Computed values

Crystal; Symmetry; Method; Result; measured
Ca1 Fe4 Mg1; #216; r2SCAN; compression modulus 84 GPa; -
half-Heusler ScPdBi; -; r2SCAN; atomic volume 22.6 Å³/atom; -
orthorhombic Sr2Ge; -; r2SCAN; atomic volume 33.6 Å³/atom; volume 33.67 Å³/atom (diffraction)
Nb1 Te4 Zr4 (120); #87; r2SCAN+rVV10; work function Φ 3.52 eV; -